Formula & Space group & System & measured & Method & Remark & Result \\
\hline
silver arsenide & P6_3cm & - & - & r²SCAN & - & DOS within ~0.4 eV of EF 0.197 states/eV per atom \\
Sb2SeS2 & - & nanosheet & - & LDA & - & computed Eg 0.90 eV \\
NiCu5 (010) surface & Cmmm & t_film = 5.3 Å & - & MACE-MPA-0 (machine-learned potential) & - & surface energy 1.38 J m-2 \\
Al3GaSb3Bi & Pmm2 & neutral Sb antisite on the Ga site (Sb_Ga), 32-atom simulation cell & - & PBEsol & - & net magnetic moment of the simulation cell (spin only) 0.000 μB; highest spin moment of any atom 0.000 μB \\
Ti3Zr2N5 & C2/m & - & - & LAK & doubtful: the k-mesh, or the interpolation on it, may be too coarse & DOS within ~0.4 eV of EF 0.395 states/eV per atom \\
copper tungsten sulfide & - & nanosheet & - & HSE03 & - & electron affinity 4.01 eV \\
corundum-type indium sulfide & - & - & a = 6.561, c = 17.57 Å (diffraction); In2S3 (I41/amd): density = 4.63 g/cm³ & PBEsol & - & lattice parameter a 6.566 angstrom; lattice constant c 17.58 angstrom; density ρ 4.947 g cm⁻³; mean nearest-neighbour (NN) spacing 2.554 angstrom; shortest interatomic distance 2.554 angstrom \\
WMoS2Se2 & Cm & nanosheet, 2-layer stack & - & PBE+D3(BJ) & - & mean nearest-neighbour (NN) spacing 2.444 angstrom; thickness between the outermost atoms 9.759 angstrom; mean interlayer d-spacing 6.243 angstrom \\
ZrTiSi2 (010) surface & P2_1/m & t_film = 5.5 Å & - & PBEsol & - & vacuum work function 3.94 eV \\
TiNbLi2 & P4/mmm & - & - & PBEsol & - & atomic volume 14.9 A^3/atom \\
c-boron phosphide (110) surface & - & t_film = 6.4 Å & - & LDA & - & electron affinity 5.36 eV \\
Fe3CoPdNi & Amm2 & (010) surface, 5.6 Å film & - & PBE & - & mean nearest-neighbour (NN) spacing 2.488 angstrom; distance between the top and bottom atomic planes of the slab 3.916 angstrom; shortest interatomic distance 2.409 angstrom \\
CoNiB2 & C2/m & - & - & PET-OMAD-S (machine-learned potential) & - & atomic volume 7.7 A^3/atom \\
Mg3FeB8 & Cmmm & Cu substituting for Mg (site 2 of 2), 1 in 6 & - & PBE & - & DOS within ~0.4 eV of EF 0.337 states/eV per atom; spin polarisation in the vicinity of the Fermi level -8.97 %; net magnetic moment of the simulation cell (spin only) 3.034 μB; highest spin moment of any atom 1.634 μB \\
rhombohedral aluminum carbide & R-3m & neutral C antisite on the Al site (C_Al) (4-fold site), 28-atom supercell at -1.5% (0001) epitaxial strain & - & PBEsol & doubtful: the moment doesn't fit the electron count, so bands are partly filled on this k-mesh & net magnetic moment of the simulation cell (spin only) 0.875 μB; highest spin moment of any atom 0.157 μB \\
NbWS2TeSe & - & sheet & - & r²SCAN & - & vacuum work function 5.82 eV \\
cesium iodate & R3m & neutral O self-interstitial (O_i), 35-atom simulation cell & - & r²SCAN & - & greatest distance moved by any host atom 0.442 angstrom \\
2H-tungsten diselenide & P6_3/mmc & Bi-for-W substitution (Bi_W), 1 in every 8 substituted & - & TPSS & doubtful & net magnetic moment of the simulation cell (spin only) 0.001 μB; highest spin moment of any atom 0.000 μB \\
silver plumbite & C2/c & N-for-O substitution (N_O), 25% N-doped & - & PBE & - & lattice parameter a 8.804 angstrom; lattice constant c 6.205 angstrom; mean distance between the dopant and its 4 nearest neighbours 2.202 angstrom; volumetric strain based on volume per atom 0.503 % \\
Y3Pt4 & R-3 & - & - & r²SCAN & - & DOS within ~0.4 eV of EF 0.391 states/eV per atom \\
low quartz (silica) & - & (0001) slab, t_film = 5.4 Å & SiO2 (amorphous): ionisation energy = 9.4 eV & PBEsol & - & E_vac − E_VBM 8.27 eV \\
CsRbY2Cd2N4 & P222 & - & - & PBEsol & doubtful: the cell and its end members may not have kept one structure & alloy formation enthalpy from the P222 parent compounds RbYCdN2 and CsYCdN2 3.402 meV/atom \\
NiRhCuAl (110) surface & Pmm2 & t_film = 4.3 Å & - & PBEsol & - & mean nearest-neighbour (NN) spacing 2.498 angstrom; distance between the top and bottom atomic planes of the slab 2.421 angstrom; shortest interatomic distance 2.450 angstrom \\
WNb (100) surface & Cmmm & t_film = 11.2 Å & - & LDA & - & vacuum work function 4.20 eV \\
Pt4O4SeS3 & P3m1 & nanosheet, layer number N = 1 & - & PBE & doubtful & electron affinity 4.20 eV \\
aluminum nitride (10-10) surface & - & t_film = 8.1 Å & AlN (P63mc): ionisation energy = 9.5 eV (air-exposed epitaxial film, unchanged after sputter and anneal, synchrotron ARUPS) & PBE+D3(BJ) & - & E_vac − E_VBM 5.64 eV \\
Ni20B6Sn3 & Fm-3m & neutral vacancy on the Ni sublattice (V_Ni) (14-fold site), 29-atom simulation cell & - & PBEsol & doubtful & net magnetic moment of the simulation cell (spin only) 0.001 μB \\
Tl2CdGeTe4 (100) surface & I-42m & t_film = 12.5 Å & - & PBEsol & - & computed direct gap Eg,dir 0.621 eV \\
Ca2ScVO6 & I4/m & - & - & LAK & - & electron effective mass 1.16 m_0 \\
In4GaSb5 & R3m & (11-20) surface, 6.8 Å film & - & PBEsol & - & E_vac − E_VBM 4.61 eV \\
RuCuAl2 & P4/mmm & - & - & BLYP & doubtful: it includes the strain energy of another functional's geometry & E_form -0.47 eV atom⁻¹ \\
MgCd2ZnS2O2 (110) surface & Amm2 & t_film = 3.5 Å & - & SevenNet-l3i5 (machine-learned potential) & - & surface energy 0.45 J m-2 \\